Calculations on CeNb5O14 (P21/m) with r²SCAN yield a net magnetic moment μ of 0.00 Bohr magnetons per atom. With HSE06 with spin-orbit coupling, we obtain for RbBi<sub>2</sub>F<sub>7</sub> (Cmm2, no. 35) a calculated bandgap of 4.86 eV. With r²SCAN, we obtain for MgCoSi (Imma, no. 74) a density of 4.64 g cm⁻³, a cohesive energy per atom of 3.95 eV atom⁻¹ and a total density of states (TDOS) at E<sub>F</sub> of 0.38 per eV per atom. Calculations on CsCdI<sub>3</sub> (P6<sub>3</sub>/mmc, no. 194) with GGA-PBE yield a volume per atom of 45.8 Å³ per atom. Calculations on hexagonal BaZrSe<sub>3</sub> with r2SCAN+rVV10 yield a density of 5.45 g cm⁻³, an E<sub>hull</sub> (compound itself excluded from the hull) of 76 meV per atom, a cohesive energy per atom of 5.15 eV atom⁻¹ and a total density of states (TDOS) at E<sub>F</sub> of 0.04 per eV per atom. Calculations on TiBeP (Pnma, no. 62) with r²SCAN yield a density of 4.10 g cm⁻³, an E<sub>hull</sub> (compound itself excluded from the hull) of 158 meV per atom, a cohesive energy per atom of 4.68 eV atom⁻¹ and a total density of states (TDOS) at E<sub>F</sub> of 0.56 per eV per atom. In experiments on KAuCl4 (P21/c), the formation enthalpy is -609 kJ/mol (isoperibol solution calorimetry). With GGA-PBE, we obtain for tetragonal potassium tetrachloroaurate (I4/mcm) a ΔE<sub>f</sub> of -0.95 eV atom⁻¹. In the lab, MoC (phase not stated) shows a band gap of 0 eV (a metal, no gap). With r²SCAN, we obtain for γ'-MoC (P6<sub>3</sub>/mmc, no. 194) a calculated bandgap of 0.00 eV. Calculations on Sb2Te (Cmcm) with r2SCAN+D4 yield a net magnetic moment μ of 0.00 Bohr magnetons per atom. With r²SCAN, we obtain for CrIr<sub>2</sub>O<sub>6</sub> (P4<sub>2</sub>/mnm, no. 136) a net magnetic moment μ of 0.00 Bohr magnetons per atom. With r2SCAN+rVV10, we obtain for Tl<sub>2</sub>Cd<sub>3</sub>Se<sub>4</sub> (P4<sub>2</sub>/nnm, no. 134) a ΔE<sub>f</sub> of -0.54 eV atom⁻¹. With r²SCAN, we obtain for Th<sub>6</sub>InAlC<sub>2</sub> (Fm-3m, no. 225) a ΔE<sub>f</sub> of -0.33 eV atom⁻¹. Calculations on CsTaS<sub>3</sub> (P2<sub>1</sub>2<sub>1</sub>2<sub>1</sub>, no. 19) with r2SCAN+rVV10 yield a density of 4.91 g cm⁻³, an E<sub>hull</sub> (compound itself excluded from the hull) of -47 meV per atom and a cohesive energy per atom of 5.04 eV atom⁻¹. Calculations on Hg2PtI6 (P-1) with DD-r2SCANH with spin-orbit coupling yield an energy by which the lowest direct gap exceeds the band gap with the DD-r2SCANH functional of 0.31 eV. With r2SCAN+rVV10, we obtain for Sr<sub>4</sub>Cr<sub>5</sub>O<sub>9</sub> (Cmmm, no. 65) a ΔE<sub>f</sub> of -2.50 eV atom⁻¹. Calculations on CsYbI<sub>3</sub> (Pnma, no. 62) with r2SCAN+rVV10 yield a volume per atom of 42.4 Å³ per atom. With r²SCAN, we obtain for Ba<sub>2</sub>YCuO<sub>4</sub> (P4/mmm, no. 123) a density of 5.31 g cm⁻³ and a cohesive energy per atom of 5.64 eV atom⁻¹. Calculations on alpha-ZrSi with GGA-PBE yield a net magnetic moment μ of 0.00 Bohr magnetons per atom. Calculations on (CO<sub>2</sub>)(BrCl) (P2<sub>1</sub>, no. 4) with r2SCAN+rVV10 yield a ΔE<sub>f</sub> of -0.83 eV atom⁻¹. With r²SCAN, we obtain for LiIr<sub>2</sub>Sn (Fm-3m, no. 225) a ΔE<sub>f</sub> of -0.30 eV atom⁻¹. Calculations on Cs7Co2O6(O2)2 (Cm) with r2SCAN+U yield a site magnetic moment (max.) of 2.90 μB, a magnetic polarization J of 0.00 T and an E(lowest non-FM order) − E(FM) of -21 meV per magnetic atom. When Cu2SiSe3 (β, monoclinic, Cc) is measured, the density is 5.15 g/cm³. Calculations on Cu<sub>2</sub>SiSe<sub>3</sub> (Imm2, no. 44) with HSE yield a calculated smallest valence-to-conduction band separation at the same k-point of 0.65 eV and a density of 5.16 g cm⁻³. With r2SCAN+rVV10, we obtain for Hf<sub>2</sub>CO<sub>2</sub> (R-3m, no. 166) a ΔE<sub>f</sub> of -2.53 eV atom⁻¹. Calculations on cubic CoAlF₆ (Fm3̄m) with GGA-PBE yield a density of 3.12 g cm⁻³, an E<sub>hull</sub> (compound itself excluded from the hull) of 52 meV per atom and a cohesive energy per atom of 4.52 eV atom⁻¹. When Li4SiO4 (orthorhombic) is measured, the density is 2.392 g/cm³ (298 K). With r²SCAN, we obtain for Li<sub>4</sub>SiO<sub>4</sub> (Cm, no. 8) a density of 2.42 g cm⁻³, an E<sub>hull</sub> (compound itself excluded from the hull) of 46 meV per atom and a cohesive energy per atom of 4.99 eV atom⁻¹. Calculations on Li<sub>7</sub>Al (Pm-3, no. 200) with GGA-PBE yield a ΔE<sub>f</sub> of -0.02 eV atom⁻¹. Calculations on Cs<sub>6</sub>Fe<sub>4</sub>O<sub>9</sub> (C2, no. 5) with r2SCAN+rVV10 yield a density of 5.00 g cm⁻³, an E<sub>hull</sub> (compound itself excluded from the hull) of 13 meV per atom and a cohesive energy per atom of 4.38 eV atom⁻¹. Calculations on Ti<sub>2</sub>PTe<sub>2</sub> (P-3m1, no. 164) with r2SCAN+D4 yield a net magnetic moment μ of 0.00 Bohr magnetons per atom. With r²SCAN, we obtain for Li<sub>2</sub>LuScO<sub>4</sub> (I-4m2, no. 119) a density of 5.63 g cm⁻³, an E<sub>hull</sub> (compound itself excluded from the hull) of 15 meV per atom and a cohesive energy per atom of 6.06 eV atom⁻¹. Calculations on FeRuSi (P3m1) with r2SCAN+rVV10 yield a site magnetic moment (max.) of 3.03 μB, a magnetic polarization J of 0.00 T, a magnitude of the spin polarization at the Fermi level of 0.0 % and an E(lowest non-FM order) − E(FM) of -60 meV per magnetic atom. Calculations on RbTlH<sub>2</sub> (Cmcm, no. 63) with HSE yield a calculated bandgap of 0.29 eV. Calculations on Sr<sub>2</sub>VO(PO<sub>4</sub>)<sub>2</sub> (Cc, no. 9) with r2SCAN+U yield a ΔE<sub>f</sub> of -3.00 eV atom⁻¹.